MnTlSbI$_{6}$ in P312, neutral I vacancy, supercell of 27 atoms / HSE06+SOC / largest on-site spin moment 4.554 μB / maximum on-site orbital magnetic moment (absolute value) 0.015 μB
Ir$_{2}$La$_{3}$Ca$_{2}$ in C2/m / SevenNet-0 (machine-learned potential) / isotropic shear modulus μ (Hill approximation) 12.30 GPa / polycrystalline Young's modulus (Hill) 33.13 GPa / Poisson's ratio from the Hill-averaged bulk and shear moduli 0.347 / v$_{L}$ (polycrystal) 2.767 km s⁻¹ / isotropic aggregate V$_{S}$ 1.339 km s⁻¹ / Debye temperature derived from elastic moduli 143.4 K
perovskite GaYO$_{3}$ in Pnma / PBEsol / cell volume per atom 10.9 A^3/atom
ZnCu$_{2}$Au(1 1 0) surface in Pmmm, 17.4 Å thick / MVS / work function Φ 4.81 eV
M'-YTaO4 in P2/c, Rh substituting for Ta, 1 in 4 / HSE06 (remark: doubtful) / calculated width of the largest electronic gap close to E$_{F}$ 1.719 eV; vs lab value: undoped YTaO4 (P2/c): band gap = 5.1 eV (powder, absorption edge and luminescence excitation)
InSc$_{2}$S(11$\bar{2}$0) surface in R$\bar{3}$m, 5.3 Å thick / PBEsol / electronic DOS in a window of about ±0.2 eV centered on the Fermi energy 0.865 states/eV per atom
BaMn2Ge2 in I4/mmm, (101) surface, 7.7 Å film / HISS (remark: doubtful) / work function Φ 3.60 eV
AlSr(10$\bar{1}$0) surface in P6$_{3}$/mmc, 11.6 Å thick / LDA / electronic DOS in a window of about ±0.2 eV centered on the Fermi energy 0.941 states/eV per atom
Ta$_{2}$Ba$_{2}$O$_{7}$(1 1 0) surface in C2/m, 6.2 Å thick / MACE-MPA-0 (machine-learned potential) / surface energy 0.50 J/m2
SnTe$_{2}$ (tin ditelluride) in C2/m, Bi at the Te position, substitution level 1/16 / r²SCAN+rVV10 (remark: doubtful) / substitution energy E$_{sub}$ 0.27 eV
CoTiGe in Pnma, Ga at the Ge position, substitution level 1/8 / LDA (remark: doubtful: it includes the strain energy of another functional's geometry) / substitution energy E$_{sub}$ 0.65 eV
Ti3Mo2, (0001) film, about 9 Å thick ({111} on the underlying cubic axes), with Nb for the outermost Ti / r2SCAN / electronic DOS in a window of about ±0.2 eV centered on the Fermi energy 1.212 states/eV per atom
La5PAs4 in Immm, (010) surface, 9.1 Å film / r2SCAN / surface energy 0.64 J/m2
La2AgCu in Pmn21, (010) surface, 7.5 Å film / HSE06 (remark: doubtful: it includes the strain energy of another functional's geometry) / surface energy 0.92 J/m2
Ta$_{2}$ScK$_{3}$O$_{9}$ in P$\bar{3}$m1, W at the Ta position, substitution level 1/6 / PET-OMAD-S (machine-learned potential) / substitution energy E$_{sub}$ 0.05 eV
In5Ga3Sb8 in P1, Si substituting for Ga (site 3 of 3), 1 in 6 / PET-MAD-S 1.6 (machine-learned potential) / substitution energy E$_{sub}$ 1.08 eV